{"compound": "FeAu₂Cu", "space_group": "P4/mmm, no. 123", "method": "r2SCAN", "computed band gap [eV]": 0.00}
{"compound": "BAl4As4Sb", "space_group": "Imm2", "method": "PBEsol", "remark": "doubtful: the gap is so narrow that the bands may be inverted", "electron effective mass m* [m_0]": 0.23}
{"compound": "Au₂Ag₈InSb", "space_group": "C2/m, no. 12", "system": "pressurized to 10 GPa", "method": "r2SCAN", "remark": "without LO-TO splitting", "top zone-centre optical mode [1/cm]": 188}
{"compound": "CaThF6", "space_group": "Fm-3m", "method": "HISS", "computed band gap [eV]": 9.84}
{"compound": "ordered Na₂Se₀.₂₅S₀.₇₅", "space_group": "Pm3̄m, no. 221", "method": "PET-OMat-S (machine-learned potential)", "transverse wave speed cT in a polycrystalline solid [km s⁻¹]": 2.644, "elastic-constant Debye temperature TD [K]": 301.0}
{"compound": "SnSeTe", "space_group": "P3m1, no. 156", "method": "vdW-DF-cx", "density of electronic states g(E) within roughly 0.2 eV on either side of the Fermi level [states/eV per atom]": 0.586, "mean Fermi speed [10⁵ m/s]": 6.852}
{"compound": "cubic calcium metasilicate perovskite", "method": "r2SCAN", "computed band gap [eV]": 4.89}
{"compound": "InGa2Al2P5", "space_group": "R3m", "method": "r²SCAN+D4+SOC", "remark": "doubtful: it includes the strain energy of another functional's geometry", "formation energy from the elements [eV per atom]": -0.55}
{"compound": "SrZnInGa₂", "space_group": "Imm2, no. 44", "method": "PBEsol", "incompressibility [GPa]": 54}
{"compound": "CsNa₂LaI₆", "space_group": "R3, no. 146", "method": "PET-OMat-S (machine-learned potential)", "formation energy from the elements [eV per atom]": -1.56}
{"compound": "ferroelectric orthorhombic hafnia", "system": "under uniaxial strain of -3% in the [010] direction", "experiment": "unstrained HfO2 (P21/c): highest zone-centre phonon = 773 cm⁻¹ (Raman scattering)", "method": "PBEsol", "remark": "without LO-TO splitting", "top zone-centre optical mode [1/cm]": 759}
{"compound": "Sc3Pt2Sn3", "space_group": "P-62m", "method": "r2SCAN", "density of electronic states g(E) within roughly 0.2 eV on either side of the Fermi level [states/eV per atom]": 0.441}